Simulation summary

Calculations on ZrVN2 (P4/mmm, #123) with DFT-PBE (remark: not the ground state) yield a DOS within ~0.2 eV of EF of 0.732 states/eV per atom, an average vF of 3.696 10⁵ m/s, a spin polarisation of the electronic states near the Fermi level of 46.92 % and a maximum local spin moment of 1.237 μ_B. Calculations on platinum disulphide (P-3m1, #164) with r2SCAN+rVV10 (remark: doubtful: it relaxed to a cell whose proportions differ from the given one's by over 8%) yield a volume of 18.7 Å³ per atom. Experimentally, it has a volume of 18.26 Å³/atom (diffraction). With DFT-r2SCAN, we obtain for Pb3Ga8 (Immm, #71) a DOS within ~0.4 eV of EF of 0.357 states/eV per atom. Calculations on LaCo2Bi2O7 (Cmc21, #36) with DFT-r2SCAN yield a net magnetization of 0.57 μ_B/atom. Calculations on a sheet of Hf3ZrSe8 (+1.5% uniaxial strain along a shortest lattice vector) with DFT-PBEsol yield an IP of 5.57 eV. With DFT-PBEsol, we obtain for spinel dicobalt titanate (Fd-3m, #227) (remark: without LO-TO splitting) a highest Γ-point phonon frequency of 714 cm-1. Experimentally, Co2TiO4 (alloy, Fd-3m) has a highest zone-centre phonon of 701.8 cm⁻¹ (Raman). With PET-OMat-S (machine-learned potential), we obtain for W4S5Se3 (Pm, #6) (ordered, space group Pm, 25% unlike pairs) (remark: doubtful: it includes the strain energy of another functional's geometry) an E − E(Pm order, 35% unlike pairs) of -1.719 meV/atom. With DFT (LDA), we obtain for titanium disulphide (P-3m1, #164) (biaxially strained by +1.5% in the (0001) plane) a computed electronic band gap of 0.00 eV. When TiS2 (P-3m1) is measured, the band gap is 0.3 eV (give or take 0.1, an indirect gap, at an unstated temperature, by angle-resolved photoemission, on a nearly stoichiometric sample). With DFT-PBEsol, we obtain for MgAg5Cd4 (P4/mmm) (-1% biaxial strain in the (110) plane) a DOS within ~0.2 eV of EF of 0.246 states/eV per atom, a ΔE vs. the undeformed cell of 2.215 meV/atom and an average of the two in-plane principal stresses (tension taken as positive) of -1.865 GPa. With DFT (LDA), we obtain for VCu2Ge (P4/mmm, #123) (constrained to the VZn2Ge lattice) a DOS within ~0.2 eV of EF of 0.595 states/eV per atom and an average vF of 2.983 10⁵ m/s. Calculations on β-moly disilicide (ε = +2.4% along [1-100], all other strain components zero) with DFT (LDA) yield a computed electronic band gap of 0.00 eV. Calculations on Sr2SnPbO6 (P4/mmm) (at 2 GPa) with SevenNet-l3i5 (machine-learned potential) yield a volume of 14.6 Å³ per atom.